Within DD-r²SCANH with spin-orbit coupling, CaAs2O6 [P-31m] is found to have a calculated bandgap energy of 7.28 eV. Zr4PtCu [I422] was studied in DFT-PBEsol, where its calculated bandgap energy equals 0.00 eV. Within DFT-HSE06, Ca7InNb8F48 [P-1] is found to have a calculated bandgap energy of 0.00 eV. Cd2SnSiAs4 [I-4] was studied in G0W0 with spin-orbit coupling, where its calculated bandgap energy equals 0.83 eV. Within DFT-r2SCAN, cobalt antimony sulfide (CoSbS) [P213] is found to have a calculated bandgap energy of 0.81 eV. Experiment gives CoSbS (Pbca) an optical gap of 0.62 eV (roughly, below 200 K, by extrapolating the optical absorption edge, on a single crystal). Within HSE06 with spin-orbit coupling, Bi4As2S3 [C2/m] is found to have a calculated bandgap energy of 0.00 eV. Within DFT-HSE06, 4H-barium manganite [P63/mmc] is found to have a calculated bandgap energy of 3.42 eV. NaCa2GeO4F [Pnma] was studied in DFT-HSE06, where its calculated bandgap energy equals 5.76 eV. Within an optimally tuned hybrid with spin-orbit coupling, Rb2Ag2HfSe4 [C222] is found to have a calculated bandgap energy of 3.22 eV. Mg2InCr3S8 [R-3m] was studied in DFT-HSE06, where its calculated bandgap energy equals 2.69 eV. Within DFT-HSE06, LiY(SO4)2 [I-4] is found to have a calculated bandgap energy of 7.25 eV. Cu2HgGeTe2Se2 [C2] was studied in DFT-HSE06, where its calculated bandgap energy equals 0.42 eV. Within DFT-HSE06, SrGe2O5 [Cmce] is found to have a calculated bandgap energy of 4.16 eV. Within DFT-r2SCAN, stannite-type CuZn2GaSe4 is found to have a calculated bandgap energy of 1.02 eV. Within DFT-HSE06, BaTe2O6 [Cmcm] is found to have a calculated bandgap energy of 3.39 eV. Cu7MgP8N16 [I-4] (spin-paired calculation) was studied in B3LYP, where its calculated bandgap energy equals 0.00 eV.